When MgSiO3 post-perovskite (Cmcm) (+2% uniaxial strain along [010], other dimensions held) is calculated with SCAN+rVV10, the energy relative to the unstrained cell is 4.066 meV/atom and the uniaxial stress, positive in tension is 8.615 GPa.
We ran HISS on SrMgS2O8 (R-3, #148) (+3% (0001) biaxial strain) and found that its lowest optical phonon at the zone centre (negative if imaginary) is 67.52 cm⁻¹.
When Hf2N2Te (P63/mmc) is calculated with PET-OMAD-S (machine-learned potential), the volume is 16 Å³/atom.
We ran DFT-HSE06 on ZrWFe2 (P4/mmm, #123) (remark: doubtful) and found that its formation energy is 0.2 eV/atom.
We ran PET-MAD-S 1.6 (machine-learned potential) on BaCaF2Br2 (P4mm, #99) and found that its bulk modulus is 38 GPa.
We ran DFT-HSE06 on FeTiF6 (P-1) (remark: not the ground state; doubtful: it includes the strain energy of another functional's geometry) and found that its formation energy is -3.2 eV/atom.
We ran DFT-PBEsol on Mg4HgO5 (I4/m, #87) and found that its elastic constant C33 is 249.2 GPa, its elastic constant C44 is 99.67 GPa, its Poisson's ratio (Hill average) is 0.271, its longitudinal speed of sound in a polycrystal is 6.593 km/s, its transverse speed of sound in a polycrystal is 3.695 km/s and its elastic Debye temperature is 558.9 K.
We ran DFT-r2SCAN on Zr6AlC (R-3, #148) (with the lattice vectors of Zr6AlO) and found that its resistivity from phonons at 300 K (in the basal plane) is 133.4 μΩ cm, its resistivity from phonons at 300 K (along c) is 102.3 μΩ cm, its electron-phonon coupling constant λ is 0.745 and its electrons' mean free path at 300 K is 1.586 nm.
We ran DFT-PBEsol on In2Ga5AlAs8 (P3m1, #156) and found that its shear modulus (Hill average) is 34.99 GPa, its Young's modulus (Hill average) is 88.79 GPa, its elastic constant C11 is 114.1 GPa, its elastic constant C12 is 43.69 GPa, its elastic constant C13 is 30.93 GPa and its elastic constant C33 is 137.5 GPa.
We ran DFT-PBEsol on titanite-type CaGe2O5 (C2/c, #15) (+2% (001) biaxial strain) and found that its theoretical band gap is 2.5 eV.
When LaCu4Ga (Cmmm, #65) is calculated with PET-OMAD-S (machine-learned potential) (remark: without LO-TO splitting), the highest zone-center phonon frequency is 224 cm-1.
In the lab, LuIr (Pm-3m) shows a volume of 18.50 Å³/atom (diffraction). When LuIr (P6_3/mmc, #194) is calculated with DFT-HSE06, the volume is 22 Å³/atom.